* Na2Sr2Ir2O9 (space group P321): r2SCAN meta-GGA E_f -1.7 eV per atom
* orthorhombic Zr₃Rh₅ (space group Cmcm, No. 63): r2SCAN meta-GGA E_f -0.9 eV per atom
* trigonal Tl₂Pb₂Si₂O₇ (space group P3̄m1, No. 164): r2SCAN+rVV10 bulk modulus B0 54 GPa
* SrCuF4 (space group R-3): DFT (PBE) E_f -2.7 eV per atom
* orthorhombic CaAl₂O₄ (space group Cmcm, No. 63): r2SCAN meta-GGA magnetic moment per atom 0.0 μB/atom
* trigonal CeInGaH (space group P3m1, No. 156): r2SCAN meta-GGA V/N 20 A^3/atom
* orthorhombic SrCdSbAs (space group Pnma, No. 62): r2SCAN meta-GGA V/N 28 A^3/atom
* zircon-type ThGeO₄: r2SCAN meta-GGA V/N 14 A^3/atom; vs observed: volume = 14.24 Å³/atom (diffraction)